HgCd₃MgSeTe₄ (No. 8)
functional: r2SCAN
V/N: 33.7 Å³ per atom

NiPtZr₂Ge₂ (No. 160)
functional: HSE06
V/N: 18.1 Å³ per atom

Al₂NiIr₂Zr₃Mg (No. 38)
functional: PBEsol
V/N: 16.9 Å³ per atom

zinc-blende GaAs (F-43m)
functional: r2SCAN
V/N: 22.7 Å³ per atom
experiment: volume 22.59 Å³/atom (diffraction)